First-principles data

We ran HSE06 on orthorhombic SrSnSi5N8 (Pmn21, #31) and found that its cell volume per atom is 12 Å³ per atom.

We ran r2SCAN+rVV10 on rhombohedral CsPt2Te3 (R-3m, #166) and found that its cell volume per atom is 32 Å³ per atom.

When hexagonal K2Nb3Se6 (P63/mcm, #193) is calculated with PBEsol, the cell volume per atom is 24 Å³ per atom.

We ran r2SCANh on orthorhombic silver thioarsenate (Ag3AsS4) (Pmn21, #31) and found that its cell volume per atom is 23 Å³ per atom. In the lab, Ag3AsS4 (Pmn21) shows a volume of 22.33 Å³/atom (diffraction).

When monoclinic Cu2SiS3 (C2, #5) is calculated with r²SCAN, the cell volume per atom is 17 Å³ per atom.

We ran r²SCAN on K2Zn2ZrS5 (Cmc21) and found that its cell volume per atom is 24 Å³ per atom.

When cubic Ba2ZrTaO6 (Fm-3m, #225) is calculated with r²SCAN, the cell volume per atom is 14 Å³ per atom.

When CuNbO3 (C2/m) is calculated with r2SCAN+U, the cell volume per atom is 14 Å³ per atom. Experimentally, it has a volume of 13.54 Å³/atom (diffraction).

We ran r²SCAN on DyMgNi4 (F-43m) and found that its cell volume per atom is 14 Å³ per atom.

When triclinic Hf3ZrO8 (P-1, #2) is calculated with r²SCAN, the cell volume per atom is 12 Å³ per atom.

We ran HSE06+D3 on orthorhombic W3SeS5 (Cmc21, #36) and found that its cell volume per atom is 17 Å³ per atom.

We ran r²SCAN on GeSi7O16 (P3121) and found that its cell volume per atom is 13 Å³ per atom.

When orthorhombic thallium metavanadate (TlVO3) (Pbcm, #57) is calculated with HSE06, the cell volume per atom is 18 Å³ per atom.

We ran r2SCANh on TlAg8Cu8Al15S32 (P-4) and found that its cell volume per atom is 20 Å³ per atom.

We ran r²SCAN on rhombohedral La2SiO (R-3m, #166) and found that its cell volume per atom is 23 Å³ per atom.

We ran r2SCAN+U+rVV10 on MgHPO3·H2O (Ama2) and found that its cell volume per atom is 10 Å³ per atom.